[DFT (LDA)] B2NAs (P-6m2, hexagonal): frequency of the lowest Γ-point optical mode (negative values denote imaginary frequencies) = -308.4 cm^-1
[MACE-MPA-0 (machine-learned potential)] Mg3HgZn2O6 (Cm, monoclinic): volume per atom = 13.1 Å^3/atom
[DFT-PBEsol] NaBiS2 (R-3m), -0.8% biaxial strain in the (0001) plane: E_strain = 1.022 meV atom⁻¹, half-trace of the in-plane stress tensor (compression negative) = -0.792 GPa
[DFT-r2SCAN] TiSi2-type RuAl2: isotropic shear modulus μ (Hill approximation) = 115.1 GPa, E_VRH = 285.6 GPa, Poisson's ratio (Voigt–Reuss–Hill average) = 0.241, speed of sound (longitudinal, polycrystalline) = 7.350 km s⁻¹, aggregate shear-wave velocity V_S = 4.293 km s⁻¹
[DFT (LDA)] PtNi3Si4 (Pm, monoclinic): near-Fermi-level density of states (DOS, window half-width ≈ 0.2 eV) = 0.279 states/eV per atom
[B3LYP] 2H-SnS2, biaxially strained by +1.6% in the (0001) plane, cell otherwise fixed: calculated minimum direct energy gap = 2.563 eV [experiment: unstrained SnS2 (P-3m1): smallest direct gap 2.88 eV (optical measurement)]
[HSE06@PBE] CsLiTaNbO6 (R3m, rhombohedral): calculated band gap = 4.57 eV
[MACE-MPA-0 (machine-learned potential)] In3Au3GaSb (R3m, rhombohedral): volume per atom = 23.7 Å^3/atom
[rev-vdW-DF2] PtMoSe2Te2 (P3m1): formation energy per atom = -0.18 eV/atom
[DFT-PBE] W4S3Se5 (P3m1, trigonal), P3m1 atomic arrangement with 10% mixed pairs (remark: doubtful: it includes the strain energy of another functional's geometry): formation energy per atom = -0.65 eV/atom
[DFT (LDA)] CdZnTe2 (P4/mmm, tetragonal): near-Fermi-level density of states (DOS, window half-width ≈ 0.2 eV) = 0.489 states/eV per atom, mean Fermi speed = 5.505 10⁵ m/s
[DFT-PBE] KNa2SbCl6 (P4/m, tetragonal): calculated band gap = 1.19 eV
[PBEsol+D3(BJ)] Be3CdS2Te2 (R3m, rhombohedral), fixed Be3ZnS2Te2 cell: calculated band gap = 1.32 eV
[DFT-PBE] CrGeTe2 (Pnnm, orthorhombic), +0.8% biaxial strain parallel to (001): net magnetization = 1.00 μ_B/atom
[DFT-PBE] GeSi7C8 (P3m1, trigonal): electron effective mass m* = 0.36 m0
[MACE-MPA-0 (machine-learned potential)] HfFeNO (R3m, rhombohedral): C11 = 331.1 GPa, C12 = 155.5 GPa, C13 = 131.8 GPa, C33 = 311.1 GPa, C44 = -4.09 GPa
[r²SCAN+rVV10] Sn3C2Ge (P3m1), at 6 GPa: a = 3.485 Å, unit-cell parameter c = 20.98 Å, density = 6.814 g cm⁻³, mean distance to the closest neighbouring atom = 2.288 Å, shortest C nearest-neighbour distance = 2.141 Å, maximum distance from C to its first-shell neighbors = 2.162 Å
[HSE06@PBE] Ga6P5As (Pmm2): calculated band gap = 2.08 eV
[PBE+D3(BJ)] Al4Te2SeS (P3m1, trigonal): C13 = 11.60 GPa, C33 = 33.42 GPa, C44 = 9.41 GPa
[MACE-MPA-0 (machine-learned potential)] Ba2SrZr3O9 (Pmm2, orthorhombic): frequency of the lowest Γ-point optical mode (negative values denote imaginary frequencies) = 51.43 cm^-1
[CHGNet 0.3.0 (machine-learned potential)] BaPd2Sb2 (P4/mmm, tetragonal), -1% biaxial strain parallel to (001) (remark: without LO-TO splitting): highest phonon wavenumber at q = 0 (without LO–TO splitting) = 161 cm^-1
[DFT-r2SCAN] Sr2IrNiO6 (I4/m, tetragonal): net magnetization = 0.00 μ_B/atom
[PBE+D3(BJ)] MoReS4 (Pmma), +1.5% uniaxial strain along [010]: a = 12.01 Å, b lattice parameter = 3.157 Å, unit-cell parameter c = 5.427 Å, density = 6.626 g cm⁻³, mean distance to the closest neighbouring atom = 2.387 Å, shortest S nearest-neighbour distance = 2.369 Å
[DFT-PBE] Fe5B2Si (I4/mcm): near-Fermi-level density of states (DOS, window half-width ≈ 0.4 eV) = 0.839 states/eV per atom, degree of spin polarisation around E_F = -39.95 %, largest local magnetic moment (spin contribution) = 2.133 μ_B
[DFT-PBEsol] Hf3S5Te, free-standing 2D crystal (remark: doubtful: it includes the strain energy of another functional's geometry): formation energy per atom = -1.48 eV/atom
[TPSS] GaAlAs2 (Cm, monoclinic), -0.8% uniaxial deformation along [100]: calculated band gap = 1.31 eV
[DFT-PBE] Fe2Co3Ni2 (I4mm, tetragonal): a = 2.481 Å, unit-cell parameter c = 25.36 Å, density = 8.638 g cm⁻³, mean distance to the closest neighbouring atom = 2.472 Å, shortest Co nearest-neighbour distance = 2.455 Å, maximum distance from Co to its first-shell neighbors = 2.570 Å
[DFT-r2SCAN] In3Sn (Cm, monoclinic): volume per atom = 29.5 Å^3/atom
[EAM (force field)] TiFe (Pm-3m, cubic): volume per atom = 14.1 Å^3/atom [experiment: volume 13.18 Å³/atom (diffraction)]
[DFT-r2SCAN] ZrS2, free-standing 2D crystal, uniaxial Δa/a_0 = +4% at fixed transverse dimensions, with a the shortest lattice vector: calculated minimum direct energy gap = 1.835 eV
[PET-OMat-S (machine-learned potential)] Zr2GeSiO8 (I-4, tetragonal), +1.6% uniaxial deformation along [100]: volume per atom = 10.5 Å^3/atom
[DFT-r2SCAN] SnSiSSe3, free-standing 2D crystal, fixed SnGeSSe3 cell: frequency of the lowest Γ-point optical mode (negative values denote imaginary frequencies) = 92.92 cm^-1